With r²SCAN, we obtain for CuRuO4 (P2/c) a modulus of elasticity in shear of 74 GPa and a Young's modulus of 196 GPa.
Calculations on CsSmCdSe<sub>3</sub> (Cmcm) with r²SCAN+rVV10 yield a modulus of elasticity in shear of 17 GPa and a Young's modulus of 42 GPa.
Calculations on CaF2-type cobalt disilicide with r²SCAN yield a modulus of elasticity in shear of 80 GPa and a Young's modulus of 212 GPa. Experimentally, it has a Young's modulus of 160 GPa.
With r²SCAN, we obtain for Mg<sub>2</sub>ZnO<sub>3</sub> (Immm) a modulus of elasticity in shear of 110 GPa and a Young's modulus of 274 GPa.
Calculations on Lu<sub>3</sub>Ru<sub>2</sub>Ge<sub>3</sub> (Cmcm) with r²SCAN yield a modulus of elasticity in shear of 67 GPa and a Young's modulus of 169 GPa.
With PBEsol, we obtain for Y<sub>7</sub>In<sub>3</sub>N<sub>2</sub> (Cmmm) a modulus of elasticity in shear of 51 GPa and a Young's modulus of 127 GPa.
With r²SCAN+rVV10, we obtain for Sc<sub>5</sub>Sb<sub>4</sub>S (I4/m) a modulus of elasticity in shear of 47 GPa and a Young's modulus of 117 GPa.
With r²SCAN+U, we obtain for BaSrMn<sub>2</sub>O<sub>6</sub> (P6<sub>3</sub>/mmc) a modulus of elasticity in shear of 87 GPa and a Young's modulus of 215 GPa.
Calculations on U<sub>2</sub>Co<sub>2</sub>In (P4/mbm) with r²SCAN yield a modulus of elasticity in shear of 22 GPa and a Young's modulus of 62 GPa.
With r²SCAN, we obtain for Zr<sub>3</sub>Zn<sub>2</sub>O (P4<sub>1</sub>32) a modulus of elasticity in shear of 73 GPa and a Young's modulus of 185 GPa.
Calculations on Pd<sub>3</sub>CuGa<sub>4</sub> (R3) with r²SCAN yield a modulus of elasticity in shear of 56 GPa and a Young's modulus of 149 GPa.
Calculations on Mg8V5O16 (P1) with r²SCAN+U yield a modulus of elasticity in shear of 87 GPa and a Young's modulus of 221 GPa.
Calculations on Sm2MgCu2 (P4/mbm) with r²SCAN yield a modulus of elasticity in shear of 17 GPa and a Young's modulus of 48 GPa.
With r²SCAN+rVV10, we obtain for YBiO<sub>3</sub> (R3c) a modulus of elasticity in shear of 22 GPa and a Young's modulus of 59 GPa.
With r²SCAN+rVV10, we obtain for ScTi<sub>3</sub>As<sub>2</sub> (I4mm) a modulus of elasticity in shear of 76 GPa and a Young's modulus of 190 GPa.
With r²SCAN, we obtain for TaSi2 (I4/mmm) a modulus of elasticity in shear of 154 GPa and a Young's modulus of 365 GPa. As measured, TaSi2 (P6422) has a shear modulus of 151 GPa (295 K, resonant ultrasound spectroscopy) and a Young's modulus of 359 GPa (295 K, resonant ultrasound spectroscopy).
Calculations on cobalt sulfarsenide (Pca2<sub>1</sub>) with r²SCAN+rVV10 yield a modulus of elasticity in shear of 123 GPa and a Young's modulus of 290 GPa.
Calculations on palladium monotelluride (P4<sub>2</sub>/mmc) with r²SCAN yield a modulus of elasticity in shear of 11 GPa and a Young's modulus of 31 GPa.
With r²SCAN+rVV10, we obtain for MgZn<sub>3</sub>S<sub>4</sub> (P-43m) a modulus of elasticity in shear of 30 GPa and a Young's modulus of 79 GPa.
Calculations on Ba<sub>2</sub>InO<sub>3</sub>Cl (P4/nmm) with r²SCAN yield a modulus of elasticity in shear of 36 GPa and a Young's modulus of 92 GPa.
With r²SCAN, we obtain for Hf4Os5Al (P4/mmm) a modulus of elasticity in shear of 125 GPa and a Young's modulus of 319 GPa.
With r²SCAN, we obtain for Mg3MoO6 (R3) a modulus of elasticity in shear of 81 GPa and a Young's modulus of 207 GPa.
With r²SCAN+U, we obtain for V<sub>2</sub>O<sub>3</sub>F<sub>3</sub> (P1) a modulus of elasticity in shear of 43 GPa and a Young's modulus of 86 GPa.
With r²SCAN, we obtain for HfZr<sub>3</sub>O (C2/m) a modulus of elasticity in shear of 68 GPa and a Young's modulus of 174 GPa.
With PBEsol, we obtain for Mg3Pd4Bi (R-3m) a modulus of elasticity in shear of 32 GPa and a Young's modulus of 88 GPa.
Calculations on In<sub>4</sub>GeS<sub>4</sub> (Pa-3) with r²SCAN+rVV10 yield a modulus of elasticity in shear of 19 GPa and a Young's modulus of 49 GPa.
Calculations on CsScW2O8 (P-3m1) with r²SCAN+rVV10 yield a modulus of elasticity in shear of 21 GPa and a Young's modulus of 53 GPa.
With r²SCAN, we obtain for Ti<sub>3</sub>ON<sub>3</sub> (I-43m) a modulus of elasticity in shear of 126 GPa and a Young's modulus of 305 GPa.
Calculations on MgHgTe<sub>2</sub> (P-4m2) with r²SCAN+rVV10 yield a modulus of elasticity in shear of 13 GPa and a Young's modulus of 35 GPa.
Calculations on Co3Se4 (C2/m) with r²SCAN+rVV10 yield a modulus of elasticity in shear of 53 GPa and a Young's modulus of 132 GPa.
Calculations on sulvanite-type copper vanadium selenide with r²SCAN+rVV10 yield a modulus of elasticity in shear of 25 GPa and a Young's modulus of 62 GPa.
With r²SCAN+rVV10, we obtain for LiZn<sub>2</sub>InTe<sub>4</sub> (I-42m) a modulus of elasticity in shear of 17 GPa and a Young's modulus of 45 GPa.